At the r2SCAN meta-GGA level, Cs2KMg3P3 in P-62m, no. 189 shows a volume of 31.2 A^3/atom.
According to r2SCAN meta-GGA, Hf6Ir16Si7 in Fm-3m, no. 225 has a volume of 15.0 A^3/atom.
According to r2SCAN meta-GGA, Cs2HgSiF6 in Fm-3m, no. 225 has a volume of 20.4 A^3/atom.
According to r²SCAN+D4, (PCl3)(P4O10) in R3, no. 146 has a volume of 18.7 A^3/atom.
At the r²SCAN+rVV10 level, chalcopyrite silver indium sulfide shows a volume of 24.2 A^3/atom. Measurements on it find a volume of 24.16 Å³/atom (diffraction).
At the r2SCAN meta-GGA level, Mn2RhAl in I4/mmm, no. 139 shows a volume of 14.0 A^3/atom.
At the r2SCAN meta-GGA level, Ca3LaSbTe3 in P4/mmm shows a volume of 33.5 A^3/atom.
According to rev-vdW-DF2, CaBi2Te2S2 in R-3m, no. 166 has a volume of 29.2 A^3/atom.
According to DFT (PBE), KZnAs in P-6m2, no. 187 has a volume of 27.5 A^3/atom. Measurements on KZnAs (P63/mmc) find a volume of 26.43 Å³/atom (diffraction).
According to r²SCAN+rVV10, Sr2Ni3O8 in R-3m has a volume of 12.1 A^3/atom.
According to DFT (PBE), YBe4AlO7 in F-43m, no. 216 has a volume of 8.3 A^3/atom.
At the DFT (PBE) level, lead sulfide (PbS) in Ima2, no. 46 shows a volume of 48.8 A^3/atom. Measurements on PbS (Fm-3m) find a volume of 25.98 Å³/atom (200 K, diffraction).